First-principles data

Crystal; Symmetry; Case; Method; Result; lab value
TiVO4; P21/c; ε_biax = +1.5% in the (001) plane, all other strains zero; DFT (r2SCAN); maximum site-projected spin moment 0.995 μ_B; -
NiCO3; R-3c; -; TASK; maximum site-projected spin moment 1.738 μ_B; ordered moment = 1.9 μB (for Ni, at 4.5 K, by neutron diffraction, on a powder)
Ti3VO8; Cm; ε_biax = -3% in the (001) plane; DFT (r2SCAN); "maximum site-projected spin moment 0.953 μ_B; strain energy 23.92 meV per atom; mean in-plane stress (negative in compression) -10.31 GPa"; -
perovskite RbMnF3; Pm-3m; -; PBE+U; maximum site-projected spin moment 4.560 μ_B; -
AuVO2; R-3m; -; hybrid DFT (HSE06); maximum site-projected spin moment 0.827 μ_B; -
Na2CuF4; P21/c; +1% uniaxial strain along [010]; SCAN; maximum site-projected spin moment 0.775 μ_B; -
NbNi9Zn2; P4/mmm; -; rSCAN; maximum site-projected spin moment 0.493 μ_B; -
IrCoPt2O6; Cmmm; -; PBE+U; maximum site-projected spin moment 2.740 μ_B; -
AgFeO2; Cmcm; -; DFT-LDA; maximum site-projected spin moment 3.910 μ_B; -
CaPbCrNbO6; F-43m; lattice fixed to that of SrPbCrNbO6; PBE0; maximum site-projected spin moment 2.807 μ_B; -
Y3NiC4; Immm; -; DFT (PBE); maximum site-projected spin moment 0.000 μ_B; -
MgMnSeTe; Pm; uniaxial strain ∥ [001]: -1%; DFT (PBE); maximum site-projected spin moment 4.611 μ_B; -
Ca2MnNbO6; P21/c; -; DFT (r2SCAN); maximum site-projected spin moment 3.700 μ_B; -
BaNi4Sn2; I4/mcm; -; DFT (PBE); maximum site-projected spin moment 0.000 μ_B; -
Nb3Co3C; Fd-3m; -; DFT (PBE); maximum site-projected spin moment 0.970 μ_B; -
LiSrTiH6; F-43m; -3% strain along [111], no Poisson relaxation; AM05; maximum site-projected spin moment 0.777 μ_B; -